| compound | space group | case | experiment | theory | remark | calculated min. direct gap [eV] |
|---|---|---|---|---|---|---|
| AsSI | Pnma | -1% biaxial strain in the (001) plane | - | PBE0@PBE | - | 2.968 |
| antifluorite Rb2S | Fm-3m, no. 225 | - | - | GW (G₀W₀@PBE) | - | 4.089 |
| GaAlN2 | P4/mmm, no. 123 | - | - | HSE06@PBE | - | 3.165 |
| Rb4SnS4 | P-43m, no. 215 | lattice parameters set to Cs4SnS4 values | - | PBE0@PBE | - | 3.665 |
| Li3SrAlTe4 | P-43m, no. 215 | (001) plane strained biaxially by +2%, remaining dimensions unchanged | - | HSEsol | - | 1.944 |
| GeTi3O8 | R3m | +3.6% biaxial strain in the (0001) plane | - | r2SCAN meta-GGA | - | 3.880 |
| Pb2BiTaO6 | Amm2, no. 38 | - | - | LAK | - | 2.194 |
| CdHgTe2 | P-4m2, no. 115 | - | - | HSE06 hybrid DFT | - | 0.571 |
| CdZnSSe | P3m1, no. 156 | - | Cd0.5Zn0.5S0.5Se0.5 (wurtzite, P63mc): band gap = 2.45 eV (film, 300 K, optical transmission) | HSE06@PBE | - | 2.206 |
| Zn2HfSnO6 | R3, no. 146 | - | - | r2SCAN meta-GGA | - | 3.387 |
| Pb2Sn2I7Br | - | sheet, +2% biaxial strain in its plane | - | HSE06 hybrid DFT | - | 3.131 |
| rutile GeO2 | P4_2/mnm, no. 136 | under uniaxial strain of +1.6% in the [100] direction | unstrained GeO2 (rutile, P42/mnm): band gap = 4.68 eV (10 K, optical absorption) | HSE06@PBE | - | 3.390 |
| WO3 | P4/nmm | +1.5% biaxial strain in the (001) plane, other dimensions held | unstrained WO3 (P21/c): smallest direct gap = 3.5 eV (direct optical gap, photoelectrochemical) | DFT-LDA | - | 0.493 |
| Sr3SiSe | P3m1, no. 156 | - | - | r2SCAN meta-GGA | - | 0.880 |
| SrPbPI | Pmm2, no. 25 | - | - | HSE06@PBE | - | 1.681 |
| Zr2GeSiO8 | P3 | - | - | HSE06@PBE | - | 6.300 |
| CdAlS2Cl | P2/m, no. 10 | lattice parameters set to CdScS2Cl values | - | HSE06 hybrid DFT | - | 2.530 |
| AgScPBr | R3m | - | - | HSE06 hybrid DFT | - | 2.648 |
| cubic SrTiO3 | Pm-3m | - | smallest direct gap = 3.75 eV (cubic perovskite, Γ-Γ) | r2SCAN meta-GGA | - | 2.628 |
| GaTe | - | sheet | - | GLLB-SC | - | 2.152 |
| BaAl2SnO6 | R32, no. 155 | at a pressure of 6 GPa | - | HSE06@PBE | - | 1.658 |
| SrZn2As2 | P-3m1, no. 164 | - | - | DFT-LDA | - | 0.478 |
| SiSn | P6_3mc, no. 186 | - | - | DFT (PBE) | doubtful: the gap is so narrow that the bands may be crossed or inverted | 0.117 |
| Li3AlGa2S3Se3 | Cm, no. 8 | - | - | rVV10 | - | 0.869 |